Ta14HgTe2Se2 in P-4m2 by r2SCAN+rVV10 → net spin moment 0.0 Bohr magnetons per atom
Cs3La2AuS4 in P21/m by r2SCANh → net spin moment 0.0 Bohr magnetons per atom
Hf2N2Te in P21/m by r2SCAN+rVV10 → net spin moment 0.0 Bohr magnetons per atom
La4BiAs3 in I4/mmm by r2SCAN+rVV10 → net spin moment 0.0 Bohr magnetons per atom
MgAl4O7 in C2/c by HSEsol → net spin moment 0.0 Bohr magnetons per atom
Rb3Tl4I7 in R3 by r2SCAN → net spin moment 0.0 Bohr magnetons per atom
NbZn2Al in P4/mmm by r2SCAN → net spin moment 0.0 Bohr magnetons per atom
VSiSe3 in R-3 by r2SCAN+rVV10 → net spin moment 0.0 Bohr magnetons per atom
XA-type Fe2CoSi by r2SCAN → net spin moment 1.3 Bohr magnetons per atom [experiment: saturation moment per atom 1.3 μB (polycrystal, 1.8 K, SQUID magnetometry)]
Al4Si2C5 in P21/c by r2SCAN → net spin moment 0.0 Bohr magnetons per atom
Zn4HfTe6 in P-3m1 by r2SCAN → net spin moment 0.0 Bohr magnetons per atom
Zr3Nb3CN5 in P4mm by r2SCAN → net spin moment 0.0 Bohr magnetons per atom